We ran DFT (r2SCAN) on monoclinic Co3PdNi4 intermetallic [C2/m] (under 10 GPa) and found that its net moment is 1.08 μB per atom. We ran DFT-PBEsol on trigonal MnPbTeO6 [P312] (remark: not the ground state) and found that its net moment is 0.33 μB per atom. We ran PBEsol+SOC on monoclinic GdI3O9 [P21/c] and found that its net moment is 0.54 μB per atom. We ran DFT (r2SCAN) on monoclinic calcium cobalt oxide (Ca2Co2O5) [Cc] and found that its net moment is 0.00 μB per atom. We ran DFT-PBEsol on CrTe2 [Pnnm] (-1% biaxial strain in the (001) plane) (remark: not the ground state) and found that its net moment is 0.00 μB per atom. In the lab, unstrained CrTe2 (P-3m1) shows a saturation moment per atom of 0.5667 μB. When rhombohedral Co3Pd2 intermetallic [R-3m] (spin-polarized, FM) is calculated with DFT-PBEsol, the net moment is 1.20 μB per atom. We ran hybrid DFT (HSE06) on cubic barium ruthenium iron oxide (Ba2RuFeO6) [Fm-3m] (uniaxial strain ∥ [111]: -0.75%) and found that its net moment is 0.80 μB per atom. We ran DFT (r2SCAN) on trigonal NiTi intermetallic [P31m] (under 8 GPa) and found that its net moment is 0.19 μB per atom.